| compound | symmetry | measured | functional | lattice parameter a [Å] | cell length b [Å] | c [Å] | density [g/cc] | mean nearest-neighbour distance [Å] | angle between the a and c axes of the conventional cell [°] |
|---|---|---|---|---|---|---|---|---|---|
| HfS3 | P21/m | a = 5.114, b = 3.608, c = 8.974 Å (monoclinic ZrSe3-type, powder XRD, on the paper's own axes), density 5.7 g/cm³ | HSE06+D3 | 5.079 | 3.577 | 9.121 | 5.545 | 2.313 | 96.87 |